First-principles data

[r²SCAN] MnBiSe2I (C2/m, no. 12) (remark: not the ground state): a-axis lattice constant = 13.49 angstrom, b lattice parameter = 4.118 angstrom, length of lattice vector c = 10.21 angstrom; vs observed: a = 13.428, b = 4.112, c = 10.13 Å (single crystal, single-crystal diffraction, on the paper's own axes)
[mBEEF] MgHfAl2 (P4/mmm, no. 123), neutral magnesium-on-hafnium antisite defect (MgHf), calculated in a cell of 32 atoms: electronic density of states near the Fermi level (within about 0.4 eV) = 0.331 states/eV per atom
[GGA-PBEsol] CdZn3Se3Te(11-20) (P3m1, no. 156), 10.3-Å-thick slab: E_vac − E_CBM = 3.9 eV
[HSE] HfPdSi2(010) (Pmc2_1, no. 26), 20.9-Å-thick slab: vacuum work function = 3.4 eV